Calculated properties

γ-CuTi-type ZrAg; rev-vdW-DF2; volume per atom 19.8 Å³/atom [experiment: volume = 19.85 Å³/atom (diffraction)]